Computed values

According to DFT-r2SCAN, HfZrTi2O8 (Pm) has a volume of 18.5 Å³/atom.
In experiments on CdS (P63mc), the volume is 25.12 Å³/atom (diffraction). According to Stillinger-Weber (force field), wurtzite CdS has a volume of 24.8 Å³/atom.
According to PET-OMat-S (machine-learned potential), Li4C2PN3 (Amm2) has a volume of 14.7 Å³/atom.
According to DFT-r2SCAN, Na2NiF6 (Fm-3m) has a volume of 11.5 Å³/atom.